Simulation summary

Formula	Space group	Method	Energy of formation [eV per atom]	experimental value
ordered SrGa0.5Al3.5	No. 115	DFT-PBEsol	-0.25	-
B2 PdCu	No. 221	RPA@r2SCAN	-0.16	formation enthalpy -25.3 kJ/mol